## monoclinic Ca2SnPtO6 (C2/m)
DFT-HSE06 results
calculated bandgap: 3.2 eV

## LaBi2O4I (P4/mmm)
SevenNet-0 (machine-learned potential) results
formation enthalpy: -2.0 eV per atom

## cubic CaLaIr2 (Fm-3m)
DFT-r2SCAN results
N(E) within ~0.2 eV of EF: 0.517 states/eV per atom
Fermi velocity averaged over the Fermi surface: 7.052 10⁵ m/s
free-carrier plasma energy averaged over all directions: 6.059 eV
direction-averaged ρλ: 10.58 10⁻¹⁶ Ω m²

## rhombohedral Mg2Cu3P (R-3m)
DFT-HSE06 results
formation enthalpy: -0.2 eV per atom

## Ti3O (Cmmm)
optPBE-vdW results
N(E) within ~0.2 eV of EF: 0.543 states/eV per atom
Fermi velocity averaged over the Fermi surface: 3.079 10⁵ m/s

## trigonal Ta5ZrC3 (P3m1)
DFT-HSE06 results
N(E) within ~0.2 eV of EF: 0.353 states/eV per atom

## rhombohedral KAgF2 (R-3m)
DFT-PBEsol results
calculated bandgap: 2.6 eV

## cubic silicon(IV) fluoride (I-43m)
HSE06+D3 results
density ρ: 2.166 g/cm3
mean NN distance: 1.564 Å
shortest Si nearest-neighbour distance: 1.564 Å
longest Si bond length in the first coordination shell: 1.564 Å
experimental value: density 2.18 g/cm³

## monoclinic MnRuP4 (P2/m)
DFT-PBEsol results
density ρ: 5.686 g/cm3
mean NN distance: 2.270 Å
a: 5.066 Å
lattice parameter b: 2.784 Å
lattice parameter c: 5.796 Å
β angle of the conventional unit cell: 90.47 degrees

## hexagonal La2Zn2GeSn (P-6m2)
PET-OMat-S (machine-learned potential) results
bulk modulus: 63 GPa

## tetragonal TaVSi2P2 (P4mm)
DFT-r2SCAN results
formation enthalpy: -0.6 eV per atom

## Mo2Mn3Si (R-3m), on the lattice of Nb2Mn3Si
DFT-PBEsol results
net magnetic moment μ: 0.7 μB per atom

## NaBaSb (F-43m)
DFT-HSE06 results
calculated lowest direct bandgap: 2.169 eV

## monoclinic IrPt2 (C2/m)
PBEsol+SOC results
calculated bandgap: 0.0 eV

## MgHf3C (Pm-3m), on the lattice of MgTi3C
r2SCAN+SOC results
calculated bandgap: 0.0 eV

## orthorhombic dicopper sulfide (Cmcm)
DFT-r2SCAN results
volume per atom: 16 Å³/atom
experimental value: Cu2S (P43212): volume 15.02 Å³/atom (diffraction)